Relaxed structures from a DFT study of interstitial Ag in MgAl2O4 (Fd-3m)

They can include metastable forms and reference structures, such as a clean host or a free molecule. Learned potentials proposed many of the starting structures, and made any amorphous part.

A periodic cell (AgAl52Mg26O104, atomic moments summing to 0.7 μB), relaxed in r2SCAN:
183
Lattice="12.1271 4.0424 0 4.0424 0 12.1271 0 -12.1271 4.0424" pbc="T T T"
Mg 9.058 1.03 1.031
O 1.866 -2.108 1.936
O 9.977 -2.118 1.949
O 4.153 0.09 1.895
O 12.205 0.135 1.941
Al 1.998 -4.021 2.021
Al 8.068 -2.025 2.033
Al 6.055 -0.017 2.006
Al 12.085 2.043 2.048
O 3.911 -4.134 2.098
O 6.159 -1.929 2.126
O 7.956 -0.122 2.14
O 10.169 2.155 2.154
Mg 7.042 -5.053 3.031
Mg 3.028 -1.013 3.016
Mg 11.101 -0.991 3.058
O 6.137 -8.198 3.92
O 3.936 -5.955 3.851
O 2.112 -4.156 3.898
O 7.951 -1.928 3.947
O 6.153 -0.13 3.932
O 11.976 2.162 3.943
Al 2.035 -6.096 3.966
O 11.972 -5.957 3.962
Al 4 -4.052 4.035
O 10.19 -4.145 3.957
Al 6.029 -2.041 4.039
Al 8.057 -0.01 4.05
O 4.156 -10.238 4.134
Al 8.044 -8.082 4.051
O 1.887 -8.027 4.088
Al 10.065 -6.051 4.07
Al 12.112 -4.045 4.057
O 5.901 -3.948 4.141
O 4.117 -2.139 4.147
O 12.235 -2.134 4.126
O 1.894 0.094 4.13
Al 10.066 2.039 4.054
O 9.953 -7.952 4.181
O 8.152 -6.169 4.161
O 9.953 0.122 4.15
O 8.149 1.912 4.164
Mg 5.004 -7.063 5.009
Mg 5.04 0.998 5.041
Mg 13.157 1.056 5.008
Mg 0.972 -11.115 5.062
Mg 9.062 -3.046 5.09
O 2.034 -6.237 5.773
O 5.954 -10.24 5.937
O 12.245 -3.92 5.949
O 5.896 -2.158 5.943
Al 4.045 -10.136 6.03
Al 2.03 -8.102 6.005
O 8.147 -7.969 5.964
O 9.944 -6.149 5.984
Al 5.957 -4.073 6.046
O 4.06 -3.962 5.959
Al 12.219 -1.974 6.015
Al 2.043 -0.003 6.046
Al 10.113 0.021 6.048
O 8.172 0.105 5.968
O 9.953 1.928 5.96
O 2.137 -10.025 6.134
O 3.959 -8.238 6.123
Al 10.062 -8.06 6.087
Al 8.022 -6.064 6.069
Al 4.004 -2.044 6.067
O 11.974 -0.012 6.077
O 11.971 -8.171 6.188
O 6.102 -5.98 6.169
O 7.863 -4.162 6.16
O 2.118 -1.88 6.176
O 10.227 -1.91 6.199
O 3.943 -0.11 6.175
Mg 6.963 -0.981 7.025
Mg 7.037 -9.102 7.074
Mg 2.805 -5.127 7.149
Mg 11.081 -5.005 7.105
O 12.779 -1.618 7.687
O 3.952 -10.036 7.931
O 2.181 -8.26 7.893
Al 2.031 -10.151 8.029
O 10.176 -8.172 7.999
Al 4.056 -8.129 8.001
O 7.857 -5.984 7.983
O 6.051 -4.181 7.969
Al 9.813 -1.977 8.034
O 3.939 -1.854 7.978
O 10.232 -0.138 7.973
Al 12.217 0.055 8.04
Al 12.097 -8.067 8.087
Al 5.972 -6.086 8.07
Al 7.904 -4.069 8.066
O 9.725 -3.998 8.141
Al 4.049 0.003 8.099
Al 14.162 2.097 8.12
O 5.895 -8.006 8.223
O 4.087 -6.206 8.214
O 12.24 -6.164 8.199
O 8.001 -2.123 8.182
O 5.941 0.122 8.219
O 12.237 1.95 8.196
O 14.161 0.293 8.264
Ag 11.824 -2.915 8.962
Mg 9.05 -7.044 9.1
Mg 4.988 -3.012 9.09
Mg 9.082 0.99 9.095
Mg 14.062 -3.581 9.641
O 3.97 -7.989 10.011
O 12.244 -7.963 10
O 5.887 -6.213 10.012
O 14.124 -6.202 9.966
O 8.012 -3.943 10.004
O 9.738 -2.087 10.048
O 4.126 0.119 10.029
O 12.24 0.127 9.981
Al 8.057 -10.104 10.11
Al 6.018 -8.104 10.121
Al 12.158 -6.094 10.127
Al 4.05 -5.983 10.149
Al 9.857 -4.046 10.099
Al 7.919 -2.007 10.13
Al 6.019 0.021 10.136
Al 14.144 0.059 10.13
Al 12.108 2.031 10.112
O 14.006 1.987 10.051
O 6.129 -9.997 10.233
O 7.932 -8.19 10.214
O 10.224 -5.904 10.191
O 6.074 -1.888 10.244
O 7.907 -0.094 10.216
O 10.196 2.127 10.202
O 3.94 -4.106 10.271
O 14.299 -1.835 10.29
O 12.46 -4.327 10.399
Mg 11.109 -9.093 11.103
Mg 11.097 -1.05 11.065
Mg 6.965 -5.077 11.162
Mg 15.135 3.067 11.167
Mg 3.046 -9.236 11.266
O 7.955 -9.995 12.022
O 6.135 -8.197 12.016
O 14.263 -8.145 12.019
O 10.224 -4.136 11.96
O 7.894 -1.91 12.039
O 6.139 -0.095 12.038
O 11.987 2.134 12.023
Al 8.071 -8.081 12.115
Al 10.107 -6.071 12.116
O 11.986 -6.008 12.067
O 3.942 -5.915 12.065
O 14.244 -0.071 12.057
Al 8.066 -0.011 12.119
Al 10.095 2.006 12.113
Al 6.064 -10.112 12.161
O 9.975 -7.976 12.213
O 8.185 -6.163 12.201
Al 12.154 -4.067 12.169
Al 4.014 -4.006 12.171
O 12.238 -2.142 12.246
Al 6.004 -1.993 12.165
Al 14.151 -1.972 12.186
O 9.989 0.083 12.216
O 4.182 -10.246 12.305
O 5.909 -3.901 12.262
O 14.117 -3.911 12.29
O 4.11 -2.1 12.28
Mg 9.078 -3.022 13.107
Mg 5.02 -7.089 13.161
Mg 13.122 -7.092 13.183
O 8.178 -7.969 14.01
O 9.979 -6.164 14.012
O 12.234 -3.942 14.047
O 5.938 -10.211 14.064
Al 10.084 -8.084 14.137
Al 8.078 -6.043 14.108
Al 4.028 -10.111 14.2
O 6.164 -5.945 14.213
Al 14.151 -4.032 14.184
O 3.917 -8.204 14.286
O 11.982 -8.19 14.27
O 14.238 -5.948 14.277
Mg 7.093 -9.112 15.143

A periodic cell (AgAl52Mg26O104, charge +2, atomic moments summing to 0.9 μB), relaxed in r2SCAN with forces of up to 0.11 eV/Å left:
183
Lattice="12.1271 4.0424 0 4.0424 0 12.1271 0 -12.1271 4.0424" pbc="T T T"
Mg 9.094 1.023 1.017
O 1.923 -2.11 1.895
O 10.013 -2.141 1.927
O 4.138 0.109 1.899
O 12.255 0.125 1.911
Al 2.033 -4.038 2.02
Al 8.095 -2.02 2.039
Al 6.075 -0.001 2.029
Al 12.148 2.02 1.996
O 3.937 -4.152 2.135
O 6.186 -1.908 2.138
O 7.987 -0.11 2.137
O 10.246 2.145 2.113
Mg 7.066 -5.049 3.034
Mg 3.06 -1.036 3.034
Mg 11.124 -0.988 3.019
O 6.157 -8.199 3.934
O 3.933 -5.957 3.934
O 10.226 -4.165 3.922
O 2.136 -4.147 3.929
O 7.992 -1.916 3.947
O 6.178 -0.109 3.934
O 12.038 2.129 3.897
Al 6.065 -10.102 4.043
Al 8.062 -8.088 4.042
Al 10.047 -6.077 4.017
Al 2.034 -6.047 4.022
Al 4.051 -4.042 4.043
Al 12.125 -4.01 3.982
Al 8.092 -0.003 4.044
Al 10.105 2.018 4.033
O 1.916 -7.968 4.132
O 9.975 -7.984 4.144
O 12.029 -5.981 4.061
O 12.241 -2.116 4.138
Al 6.075 -2.025 4.051
O 10.01 0.118 4.149
O 8.203 1.911 4.141
O 4.134 -10.226 4.155
O 8.173 -6.177 4.151
O 5.955 -3.934 4.151
O 4.164 -2.136 4.157
O 1.937 0.063 4.171
Mg 1.202 -11.277 4.886
Mg 5.056 1.008 5.049
Mg 13.157 1.023 5.045
Mg 5.048 -7.078 5.055
Mg 9.118 -3.05 5.078
O 9.968 -6.197 5.939
O 4.15 -3.933 5.949
O 12.249 -3.948 5.868
O 10.007 1.923 5.941
O 5.943 -10.216 5.959
Al 4.054 -10.124 6.049
Al 2.057 -8.06 6.014
O 8.171 -7.982 5.955
O 1.903 -6.172 5.951
O 5.955 -2.136 5.955
Al 12.133 -1.95 6.028
O 8.208 0.12 5.95
Al 10.046 -8.117 6.053
O 12.037 -8.074 6.144
Al 8.077 -6.057 6.075
Al 6.052 -4.048 6.052
Al 4.053 -2.023 6.066
Al 2.041 -0.026 6.085
Al 10.111 0.027 6.056
O 2.006 -10.011 6.163
O 3.903 -8.217 6.176
O 6.159 -5.961 6.175
Mg 11.828 -5.956 6.203
O 7.956 -4.151 6.178
O 2.141 -1.919 6.187
O 10.237 -1.899 6.194
O 3.941 -0.107 6.177
O 12.03 -0.083 6.175
Mg 7.067 -0.996 7.048
Mg 7.065 -9.102 7.082
Mg 3.034 -5.036 7.069
Ag 11.743 -4.235 7.905
O 3.903 -10.001 7.957
O 2.043 -8.208 7.966
O 10.23 -8.21 7.962
O 7.954 -5.952 7.98
O 6.137 -4.164 7.969
O 3.939 -1.902 7.979
O 12.044 -1.875 7.995
O 10.228 -0.071 7.973
Al 2.059 -10.18 8.114
Al 12.14 -8.159 8.124
Al 4.045 -8.086 8.094
Al 6.047 -6.076 8.075
Al 8.002 -4.044 8.076
Al 10.047 -1.918 8.103
Al 4.054 -0.001 8.085
Al 12.147 0.036 8.1
Al 14.162 2.025 8.097
O 5.932 -7.984 8.189
O 12.278 -6.304 8.181
O 4.118 -6.188 8.2
O 8.164 -2.108 8.196
O 5.963 0.117 8.183
O 14.054 0.112 8.216
O 12.25 1.92 8.208
O 9.85 -3.829 8.268
Mg 9.118 -7.055 9.072
Mg 5.049 -3.027 9.089
Mg 9.098 1.041 9.088
Mg 13.274 -2.881 9.204
O 4.128 -7.976 9.99
O 12.247 -8.005 10.021
O 5.947 -6.183 9.987
O 14.036 -6.186 10.001
O 8.166 -3.928 10.006
O 9.995 -2.108 10.012
O 4.179 0.106 10.016
O 12.255 0.114 10.01
O 14.045 1.925 10.006
Al 8.09 -10.093 10.094
Al 6.065 -8.089 10.1
Al 4.072 -6.044 10.133
Al 8.084 -2.016 10.101
Al 6.102 -0.025 10.058
Al 14.175 0.042 10.139
Al 12.13 2.028 10.118
O 6.173 -9.991 10.204
O 7.981 -8.182 10.198
Al 12.135 -6.117 10.155
O 10.237 -5.928 10.211
O 3.959 -4.131 10.238
O 12.034 -4.132 10.188
Al 10.04 -4.018 10.189
O 6.195 -1.934 10.188
O 8.015 -0.118 10.186
O 10.216 2.135 10.22
O 14.322 -1.846 10.291
Mg 3.038 -9.108 11.129
Mg 11.112 -9.11 11.136
Mg 7.061 -5.072 11.118
Mg 11.133 -0.999 11.134
Mg 15.161 3.035 11.12
O 6.275 -0.196 11.927
O 7.978 -9.983 12.005
O 6.175 -8.194 12.007
O 14.271 -8.19 12.028
O 3.961 -5.944 12.046
O 12.035 -5.941 12.023
O 10.235 -4.146 12.034
O 8.016 -1.94 12.003
O 12.01 2.134 12.024
Al 6.073 -10.1 12.119
Al 8.091 -8.075 12.111
Al 10.111 -6.068 12.14
Al 4.06 -4.031 12.138
Al 6.105 -2.066 12.099
O 14.283 -0.083 12.051
Al 8.141 -0.029 12.098
O 4.163 -10.22 12.243
O 10.005 -7.966 12.232
O 8.206 -6.165 12.229
Al 12.144 -4.032 12.159
O 5.969 -3.938 12.241
O 14.05 -3.93 12.24
O 4.183 -2.104 12.233
O 12.259 -2.132 12.242
Al 14.179 -1.996 12.171
O 10.011 0.116 12.246
Mg 5.07 -7.083 13.142
Mg 13.143 -7.084 13.15
Mg 9.108 -3.035 13.161
O 8.199 -7.967 14.023
O 10 -6.171 14.037
O 12.25 -3.938 14.048
O 5.961 -10.228 14.055
Al 4.06 -10.131 14.14
Al 10.105 -8.082 14.147
Al 8.091 -6.06 14.144
Al 14.152 -4.05 14.149
O 3.951 -8.23 14.261
O 12.011 -8.191 14.263
O 6.18 -5.951 14.254
O 14.287 -5.972 14.271
Mg 7.094 -9.087 15.138

A periodic cell (AgAl52Mg26O104, charge +4, atomic moments summing to 0.9 μB), relaxed in r2SCAN:
183
Lattice="12.1271 4.0424 0 4.0424 0 12.1271 0 -12.1271 4.0424" pbc="T T T"
Mg 9.103 1.019 1.016
O 1.916 -2.116 1.886
O 9.976 -2.124 1.896
O 4.095 0.126 1.938
O 12.253 0.108 1.895
Al 2.031 -4.046 2.013
Al 12.142 1.999 1.986
O 3.93 -4.161 2.144
Al 8.079 -1.996 2.063
O 6.178 -1.895 2.126
O 7.964 -0.106 2.122
Al 6.033 0.027 2.077
O 10.249 2.146 2.106
Mg 3.029 -1.044 3.048
Mg 11.113 -0.997 3.001
Mg 7.048 -5.044 3.051
O 6.147 -8.191 3.943
O 3.921 -5.97 3.942
O 2.118 -4.161 3.925
O 10.227 -4.151 3.918
Al 12.112 -4.028 3.939
O 6.165 -0.106 3.949
O 12.034 2.119 3.887
Al 8.056 -8.086 4.047
Al 10.038 -6.081 4.016
Al 2.031 -6.05 4.017
O 7.977 -1.906 3.95
Al 10.101 2.009 4.026
Al 6.026 -10.061 4.078
O 1.872 -7.986 4.144
O 9.971 -7.989 4.135
O 8.166 -6.174 4.144
O 12.013 -5.946 4.085
Al 4.036 -4.049 4.056
O 12.214 -2.156 4.139
Al 6.057 -2.024 4.062
Al 8.083 -0.001 4.052
O 10.01 0.109 4.142
O 8.208 1.902 4.143
O 4.091 -10.193 4.175
O 5.941 -3.929 4.163
O 4.145 -2.14 4.167
O 1.879 0.09 4.155
Mg 1.168 -11.263 4.895
Mg 13.157 1.02 5.036
Mg 5.05 -7.065 5.073
Mg 9.11 -3.043 5.068
Mg 5.049 1.016 5.069
O 8.167 -7.987 5.949
O 1.881 -6.18 5.938
O 9.941 -6.2 5.926
O 10.017 1.91 5.939
O 5.905 -10.184 5.997
Al 2.066 -8.066 5.992
Al 10.04 -8.117 6.043
O 4.131 -3.944 5.967
O 12.232 -3.944 6.016
O 5.943 -2.139 5.969
Al 12.126 -1.939 5.987
Al 10.101 0.025 6.04
O 8.212 0.111 5.96
Al 4.022 -10.115 6.064
Al 8.076 -6.059 6.067
Al 6.042 -4.046 6.063
Al 4.035 -2.034 6.072
Al 2.025 -0.026 6.087
O 2.008 -10.013 6.162
O 3.887 -8.195 6.211
O 12.019 -8.041 6.169
O 6.174 -5.952 6.184
Mg 11.756 -5.894 6.248
O 7.973 -4.144 6.185
O 2.11 -1.911 6.189
O 10.244 -1.893 6.174
O 3.915 -0.112 6.168
O 12.039 -0.093 6.185
Mg 7.077 -9.102 7.09
Mg 3.005 -5.066 7.093
Mg 7.078 -1.017 7.059
O 1.991 -8.254 7.928
O 3.886 -9.968 7.982
O 10.227 -8.209 7.961
O 7.983 -5.938 7.982
O 6.162 -4.154 7.977
O 3.919 -1.903 7.985
O 12.019 -1.927 7.982
O 10.249 -0.09 7.972
Al 2.064 -10.19 8.11
Al 12.11 -8.178 8.1
Al 4.104 -8.064 8.115
Al 6.064 -6.064 8.085
Al 8.023 -4.064 8.054
Ag 12.127 -4.043 8.085
Al 10.063 -1.938 8.06
Al 4.043 0 8.075
Al 12.144 0.093 8.069
Al 14.153 2.033 8.102
O 5.965 -7.974 8.192
O 4.144 -6.19 8.187
O 12.235 -6.159 8.187
O 10.137 -3.873 8.242
O 8.241 -2.159 8.188
O 5.962 0.106 8.178
O 14.027 0.124 8.208
O 12.22 1.923 8.241
Mg 9.121 -7.062 9.076
Mg 5.05 -3.027 9.08
Mg 9.099 1.044 9.079
Mg 12.498 -2.191 9.921
O 4.154 -7.984 9.985
O 12.215 -7.992 9.985
O 5.952 -6.175 9.986
O 14.01 -6.192 9.996
O 8.24 -3.933 9.958
O 10.119 -2.115 10.008
O 12.235 -0.044 10.001
O 4.162 0.105 10.005
O 14.005 1.896 10.021
Al 8.091 -10.094 10.097
Al 6.085 -8.082 10.107
Al 4.05 -6.069 10.102
Al 8.105 -2.013 10.106
Al 6.094 -0.028 10.05
Al 14.213 0.031 10.127
Al 12.112 2.042 10.142
O 6.184 -9.989 10.2
O 7.996 -8.184 10.204
Al 12.127 -6.147 10.182
O 10.245 -5.947 10.232
O 3.96 -4.141 10.22
Al 10.06 -4.062 10.177
O 12.022 -4.141 10.154
O 6.222 -1.944 10.172
O 14.312 -1.886 10.243
O 8.033 -0.126 10.189
O 10.211 2.115 10.241
Mg 3.017 -9.085 11.102
Mg 11.098 -9.106 11.133
Mg 7.077 -5.064 11.096
Mg 15.151 3.023 11.111
Mg 10.959 -0.865 11.274
O 6.249 -0.192 11.925
O 7.981 -9.988 12.003
O 6.186 -8.199 12.007
O 14.244 -8.194 12.028
O 3.96 -5.954 12.026
O 12.04 -5.93 12.03
O 10.254 -4.142 12.026
O 8.036 -1.934 11.994
O 14.283 -0.096 12.034
O 11.989 2.112 12.031
Al 6.07 -10.104 12.107
Al 8.091 -8.08 12.114
Al 4.071 -4.042 12.122
Al 6.101 -2.067 12.091
O 12.241 -2.14 12.085
Al 8.085 0 12.127
O 4.15 -10.222 12.219
O 10.009 -7.967 12.244
O 8.206 -6.158 12.228
Al 10.095 -6.079 12.152
Al 12.141 -4.057 12.231
O 5.98 -3.937 12.226
O 4.181 -2.113 12.223
Al 14.215 -2.004 12.154
O 14.027 -3.934 12.251
O 9.921 0.192 12.328
Mg 5.078 -7.083 13.119
Mg 13.141 -7.088 13.168
Mg 9.097 -3.045 13.174
O 5.947 -10.233 14.044
O 8.197 -7.967 14.026
O 9.998 -6.165 14.039
Al 4.047 -10.132 14.107
Al 8.085 -6.064 14.148
Al 14.148 -4.043 14.148
O 12.226 -3.903 14.06
O 3.943 -8.225 14.236
Al 10.096 -8.082 14.156
O 12.001 -8.194 14.274
O 6.171 -5.964 14.258
O 14.277 -5.962 14.274
Mg 7.071 -9.083 15.122

A periodic cell (AgAl24Mg12O48, charge +3, atomic moments summing to 1.9 μB), relaxed in r2SCAN with forces of up to 0.16 eV/Å left:
85
Lattice="-8.0847 -4.0424 4.0424 -4.0424 4.0424 8.0847 -4.0424 8.0847 -4.0424" pbc="T T T"
Al -4.067 5.997 -2.06
O -5.949 6.167 -1.946
O -9.982 3.923 -0.174
O -4.158 6.158 -0.151
Al -2.115 2.069 -0.088
Al -8.058 4.038 -0.104
O -5.946 7.965 -0.148
Al -6.064 6.04 -0.029
O -3.958 1.949 0.132
O -6.191 4.129 0.099
O -7.957 5.941 0.083
Mg -7.08 1.033 0.968
Mg -7.082 9.09 0.968
Mg -10.218 4.159 1.676
O -3.953 0.149 1.925
O -2.048 1.936 1.909
O -10.196 2.049 1.888
O -8.103 4.137 1.885
O -6.163 5.923 1.887
Al -2.1 -0.049 2.006
Al -4.123 2.038 2.024
Al -6.074 4.027 2.007
Al -8.004 6.084 1.983
Al -10.036 8.145 2.025
O -8.209 -0.045 2.113
O -6.007 2.135 2.148
O -12.21 3.894 2.11
O -4.165 3.927 2.127
O -9.953 6.137 2.119
O -8.169 7.962 2.105
Mg -5.077 -1.018 3.047
Mg -5.07 7.104 2.988
Mg -8.933 2.884 3.192
O -8.28 -1.825 3.824
O -10.005 -0.048 3.906
O -4.148 2.154 3.921
O -5.993 3.926 3.916
O -8.17 6.175 3.889
O -9.973 7.961 3.908
Al -8.081 0.054 3.985
O -10.204 4.148 4.01
Al -4.1 4.09 4.042
O -12.003 5.938 4.03
Al -8.058 8.09 4.016
Al -6.027 2.019 4.075
Al -12.147 3.981 4.068
Al -10.036 6.084 4.072
O -6.157 8.228 4.133
O -7.961 9.99 4.13
O -6.167 0.108 4.188
O -7.907 1.858 4.275
Mg -7.059 5.074 5.039
Mg -11.107 9.106 5.004
Mg -11.137 1.019 5.063
Ag -7.947 -2.157 5.778
O -12.002 4.165 5.899
O -3.984 4.2 5.941
O -10.222 5.948 5.903
O -7.952 8.196 5.932
O -7.968 0 5.985
O -6.164 1.916 6.011
Al -12.133 6.077 6.043
Al -8.063 2.091 6.114
Al -10.099 4.048 6.054
O -14.033 6.186 6.086
O -5.973 6.225 6.14
O -12.241 7.976 6.088
O -9.98 2.149 6.151
O -8.198 3.972 6.159
Mg -9.104 7.08 7.046
Mg -5.034 3.088 7.11
Mg -9.258 -0.867 7.289
O -9.998 3.967 7.947
O -12.233 6.174 7.912
O -8.212 2.154 7.971
Al -14.142 6.048 7.979
Al -10.145 2.087 8.089
Al -8.105 4.074 8.086
O -10.317 0.226 8.243
O -12.062 1.969 8.162
O -6.198 4.198 8.203
O -10.254 1.974 9.988
Al -12.142 2.052 10.03
Al -10.158 0.064 10.116
Al -14.139 4.08 10.076

A periodic cell (AgAl52Mg26O104, charge -1), relaxed in r2SCAN:
183
Lattice="12.1271 4.0424 0 4.0424 0 12.1271 0 -12.1271 4.0424" pbc="T T T"
Mg 9.012 1.114 1.176
O 4.18 0.076 1.904
O 9.979 -2.173 2.002
O 1.986 -2.136 2.006
Al 6.083 -0.024 2.025
O 12.277 0.14 2.018
Al 2.047 -4.021 2.083
Al 8.053 -2.067 2.126
Al 12.187 2.069 2.15
O 3.951 -4.156 2.159
O 6.157 -1.916 2.203
O 7.965 -0.124 2.193
O 10.249 2.149 2.215
Mg 7.084 -5.111 3.092
Mg 3.062 -0.972 3.086
Mg 11.102 -0.998 3.057
O 12.041 -5.999 3.923
O 10.232 -4.212 3.942
O 6.168 -8.189 3.981
Al 1.998 -6.105 4.02
Al 10.153 -6.135 4.028
O 3.937 -5.957 3.986
O 2.16 -4.17 3.999
Al 12.121 -4.085 4.034
Al 4.093 -4.016 4.033
O 7.979 -1.908 3.988
O 6.179 -0.094 3.961
O 12.038 2.155 4.019
O 4.181 -10.288 4.126
Al 8.109 -8.104 4.051
O 1.885 -8.023 4.104
O 10.05 -8.045 4.15
O 8.274 -6.214 4.139
O 6.002 -3.904 4.138
O 12.208 -2.174 4.117
Al 6.07 -1.997 4.079
Al 8.078 0.006 4.075
Al 10.119 2.034 4.092
O 4.185 -2.101 4.161
O 1.925 0.149 4.177
O 9.979 0.115 4.163
O 8.204 1.912 4.177
Mg 1.001 -11.183 5.046
Mg 9.133 -3.053 5.034
Mg 5.069 1.036 5.06
Mg 13.16 1.009 5.124
Mg 5.045 -7.065 5.188
O 5.978 -10.25 5.948
O 1.842 -6.271 5.875
O 12.217 -3.979 5.933
O 4.248 -3.865 5.896
Al 4.029 -10.181 6.03
O 3.885 -8.366 6.03
Al 1.999 -8.16 6.024
O 8.242 -8.004 5.958
O 10.045 -6.204 5.953
Al 8.17 -6.058 6.04
O 6.353 -5.912 6.038
Al 6.139 -4.021 6.045
O 5.994 -2.109 5.968
Al 12.099 -2.057 6.045
O 8.203 0.103 5.979
O 9.997 1.901 5.978
Al 10.145 -8.098 6.086
Al 4.073 -1.988 6.067
O 2.168 -1.822 6.11
O 11.951 -0.147 6.095
Al 10.098 -0.029 6.059
Al 8.118 1.997 6.1
O 2.094 -10.063 6.178
O 8.051 -4.128 6.19
O 10.204 -1.944 6.179
O 3.973 -0.076 6.19
O 12.04 -8.163 6.27
Mg 3.073 -5.102 6.621
Mg 7.107 -9.127 7.056
Mg 11.127 -5.066 7.092
Mg 7.103 -1.025 7.107
O 4.376 -6.393 7.415
O 13.943 0.21 7.725
O 3.945 -10.012 7.949
O 2.151 -8.198 7.953
O 10.224 -8.181 8.028
Al 4.074 -8.106 7.953
Al 6.095 -6.092 7.957
O 8.007 -5.965 7.955
O 6.201 -4.171 7.965
O 3.931 -1.911 7.965
O 12.024 -1.912 7.955
O 10.213 -0.124 7.961
Al 12.122 0.025 8.016
Al 14.12 2.037 8.02
Al 2.026 -10.092 8.091
Al 12.134 -8.047 8.143
Al 8.109 -4.053 8.093
Al 10.127 -2.037 8.098
Al 4.061 -0.018 8.097
O 12.185 1.965 8.121
O 6.025 -8.037 8.197
O 12.244 -6.144 8.238
O 10.019 -3.949 8.22
O 8.219 -2.147 8.218
O 5.979 0.094 8.213
Ag 3.06 -5.052 8.928
Mg 9.093 -7.059 9.117
Mg 5.007 -3.074 9.137
Mg 13.176 -2.982 9.139
Mg 9.122 0.989 9.111
O 12.159 0.247 9.945
O 13.898 1.994 9.945
O 4.232 -8.063 9.99
O 12.252 -7.934 10.028
O 6.063 -6.244 9.994
O 14.058 -6.144 10.014
O 8.214 -3.949 10.008
O 10.027 -2.144 10.013
O 4.176 0.068 10.006
Al 12.048 2.1 10.026
Al 2.051 -12.087 10.112
Al 6.158 -8.167 10.065
Al 12.141 -6.037 10.138
Al 10.127 -4.046 10.128
Al 8.105 -2.044 10.119
Al 6.088 -0.036 10.118
O 6.222 -10.031 10.241
O 8.025 -8.224 10.246
O 10.22 -5.958 10.245
O 6.198 -1.94 10.24
O 8.002 -0.143 10.212
O 10.176 2.173 10.222
O 12.028 -4.15 10.257
Al 4.302 -6.302 10.393
Al 13.965 0.192 10.519
O 3.732 -3.434 10.577
O 13.578 -1.707 10.562
Mg 11.078 -9.036 11.093
Mg 11.27 -1.077 11.091
Mg 15.236 2.866 11.089
Mg 3.038 -9.107 11.159
Mg 7.094 -5.026 11.151
O 6.172 -8.195 12.022
O 14.275 -8.176 12.01
O 10.203 -4.177 12.048
O 8 -1.94 12.033
O 6.227 -0.12 12.028
O 12.015 2.132 12.013
O 7.988 -9.999 12.055
O 12.018 -5.957 12.053
O 3.906 -5.914 12.104
Al 8.143 -0.042 12.111
Al 10.119 2.003 12.13
Al 6.082 -10.127 12.152
Al 8.086 -8.084 12.16
Al 10.101 -6.065 12.154
Al 12.109 -4.054 12.191
Al 6.091 -2.007 12.183
O 10.055 0.066 12.225
O 4.178 -10.231 12.252
O 9.98 -7.96 12.271
O 8.183 -6.172 12.268
Al 4.02 -3.909 12.277
O 5.947 -3.92 12.291
O 14.035 -3.923 12.274
Al 14.031 -1.996 12.268
O 14.207 -0.051 12.321
O 12.105 -2.191 12.446
O 4.226 -1.982 12.464
Mg 5.07 -7.095 13.211
Mg 13.144 -7.097 13.152
Mg 9.128 -3.025 13.171
O 5.974 -10.242 14.051
O 8.172 -7.964 14.069
O 9.979 -6.167 14.073
O 12.252 -4.004 14.116
Al 4.063 -10.149 14.156
Al 10.076 -8.059 14.203
Al 8.09 -6.062 14.186
Al 14.146 -4.089 14.179
O 3.932 -8.235 14.256
O 11.973 -8.157 14.268
O 14.289 -5.996 14.251
O 6.184 -5.94 14.281
Mg 7.102 -9.139 15.182
